With PBEsol, we obtain for Ag$_5$Pt$_2$ in C2/m, monoclinic (remark: without LO-TO splitting) a highest phonon wavenumber at q = 0 (without LO–TO splitting) of 177 cm⁻¹. Calculations on C$_2$HgN$_2$S$_2$ in C2/m, monoclinic (at 0.5 GPa) with r²SCAN+D3(BJ) (remark: without LO-TO splitting) yield a highest phonon wavenumber at q = 0 (without LO–TO splitting) of 2143 cm⁻¹. Experiment gives C2HgN2S2 (C2/m) at ambient pressure a highest zone-centre phonon of 2112 cm⁻¹ (Raman spectroscopy). Calculations on TiZr$_2$Cu$_3$N$_6$ in C2/m, monoclinic with PBEsol (remark: without LO-TO splitting) yield a highest phonon wavenumber at q = 0 (without LO–TO splitting) of 662 cm⁻¹. With r²SCAN, we obtain for RbCsHOBr in P1, triclinic (on the lattice of CsRbHOCl) (remark: without LO-TO splitting) a highest phonon wavenumber at q = 0 (without LO–TO splitting) of 3775 cm⁻¹. Calculations on MgCs$_2$SiS$_4$ in I$\bar{4}$2m, tetragonal with r²SCAN (remark: without LO-TO splitting) yield a highest phonon wavenumber at q = 0 (without LO–TO splitting) of 501 cm⁻¹. With HSE06, we obtain for AuYTe$_2$ in R$\bar{3}$m, rhombohedral (remark: without LO-TO splitting) a highest phonon wavenumber at q = 0 (without LO–TO splitting) of 208 cm⁻¹. With MACE-MPA-0+D3(BJ) (machine-learned potential), we obtain for AlGaIn2As3P in Cm (remark: without LO-TO splitting) a highest phonon wavenumber at q = 0 (without LO–TO splitting) of 346 cm⁻¹. With r²SCAN, we obtain for In$_2$BeSiN$_4$ in I$\bar{4}$2m, tetragonal (remark: without LO-TO splitting) a highest phonon wavenumber at q = 0 (without LO–TO splitting) of 757 cm⁻¹. Calculations on Hf2Si3C4Ge in R3m (at 6 GPa) with PET-OMat-S (machine-learned potential) (remark: without LO-TO splitting) yield a highest phonon wavenumber at q = 0 (without LO–TO splitting) of 817 cm⁻¹. Calculations on VCuAuAgTe$_4$ in P222, orthorhombic with PET-MAD-S 1.6 (machine-learned potential) (remark: without LO-TO splitting) yield a highest phonon wavenumber at q = 0 (without LO–TO splitting) of 261 cm⁻¹. With PBEsol+D3, we obtain for GaIn$_3$Se$_2$S$_2$ in R3m, rhombohedral (remark: without LO-TO splitting) a highest phonon wavenumber at q = 0 (without LO–TO splitting) of 295 cm⁻¹. Calculations on PtSn$_3$S$_6$Se$_2$ in P3m1, trigonal with r²SCAN+D3(BJ) (remark: without LO-TO splitting) yield a highest phonon wavenumber at q = 0 (without LO–TO splitting) of 360 cm⁻¹. Calculations on PtLiCsF$_6$ in P312, trigonal with r²SCAN (remark: without LO-TO splitting) yield a highest phonon wavenumber at q = 0 (without LO–TO splitting) of 589 cm⁻¹. Calculations on SnInMg$_2$Sr in I4mm, tetragonal (+1.8% shear strain between [110] and [001]) with PBEsol (remark: without LO-TO splitting) yield a highest phonon wavenumber at q = 0 (without LO–TO splitting) of 237 cm⁻¹. With PET-OMat-S (machine-learned potential), we obtain for CuAu2In in P4/mmm (remark: without LO-TO splitting) a highest phonon wavenumber at q = 0 (without LO–TO splitting) of 147 cm⁻¹. With SevenNet-l3i5+D3(BJ) (machine-learned potential), we obtain for Mo$_2$SSe$_2$Te in Pm, monoclinic (-2% biaxial strain in the (001) plane) (remark: without LO-TO splitting) a highest phonon wavenumber at q = 0 (without LO–TO splitting) of 383 cm⁻¹. With PBEsol, we obtain for NbTl$_2$RbSe$_4$ in I$\bar{4}$2m, tetragonal (remark: without LO-TO splitting) a highest phonon wavenumber at q = 0 (without LO–TO splitting) of 313 cm⁻¹. With PBEsol, we obtain for SnAu$_2$MgCa in I$\bar{4}$m2, tetragonal (remark: without LO-TO splitting) a highest phonon wavenumber at q = 0 (without LO–TO splitting) of 250 cm⁻¹. With PBEsol, we obtain for Al$_3$Ag$_2$La in P6/mmm, hexagonal (remark: without LO-TO splitting) a highest phonon wavenumber at q = 0 (without LO–TO splitting) of 382 cm⁻¹. Calculations on WMoN in P4/nmm (on the lattice of VMoN) with SevenNet-0 (machine-learned potential) (remark: without LO-TO splitting) yield a highest phonon wavenumber at q = 0 (without LO–TO splitting) of 594 cm⁻¹. With PET-OMat-S (machine-learned potential), we obtain for Ag$_2$EuSi$_2$ in I4/mmm, tetragonal (remark: without LO-TO splitting) a highest phonon wavenumber at q = 0 (without LO–TO splitting) of 423 cm⁻¹. With PBEsol, we obtain for SnAg$_2$BaS$_2$Se$_2$ in C2, monoclinic (+1% biaxial strain in the (001) plane) (remark: without LO-TO splitting) a highest phonon wavenumber at q = 0 (without LO–TO splitting) of 332 cm⁻¹. With PBEsol, we obtain for La$_2$MgSiO$_6$ in C2/m, monoclinic (on the lattice of MgLa2TiO6) (remark: without LO-TO splitting) a highest phonon wavenumber at q = 0 (without LO–TO splitting) of 662 cm⁻¹. Calculations on MoZr$_2$Si$_6$ in C222, orthorhombic with PBEsol (remark: without LO-TO splitting) yield a highest phonon wavenumber at q = 0 (without LO–TO splitting) of 400 cm⁻¹. With PBEsol, we obtain for Al$_2$Pt$_6$B in Fm$\bar{3}$m, cubic (remark: without LO-TO splitting) a highest phonon wavenumber at q = 0 (without LO–TO splitting) of 666 cm⁻¹. With r²SCAN, we obtain for CrP2 in P63/mmc (remark: without LO-TO splitting) a highest phonon wavenumber at q = 0 (without LO–TO splitting) of 596 cm⁻¹. With HSE12s+SOC, we obtain for Ag2ZrP2 in P-3m1 (remark: without LO-TO splitting) a highest phonon wavenumber at q = 0 (without LO–TO splitting) of 296 cm⁻¹. Calculations on Al2PSb in C2/m with HSE06 (remark: without LO-TO splitting) yield a highest phonon wavenumber at q = 0 (without LO–TO splitting) of 318 cm⁻¹. Calculations on B4AlSb3As2 in Imm2 with r²SCAN (remark: without LO-TO splitting) yield a highest phonon wavenumber at q = 0 (without LO–TO splitting) of 615 cm⁻¹. Calculations on Sc$_2$ZnGeN$_4$ in I$\bar{4}$, tetragonal (on the lattice of ZnSc2SnN4) with HSE06 (remark: without LO-TO splitting) yield a highest phonon wavenumber at q = 0 (without LO–TO splitting) of 648 cm⁻¹. With LDA, we obtain for PtI$_2$Br$_2$ in P2/m, monoclinic (remark: without LO-TO splitting) a highest phonon wavenumber at q = 0 (without LO–TO splitting) of 208 cm⁻¹. With PBEsol, we obtain for WBaSe$_4$ in I4$_1$/a, tetragonal (remark: without LO-TO splitting) a highest phonon wavenumber at q = 0 (without LO–TO splitting) of 317 cm⁻¹.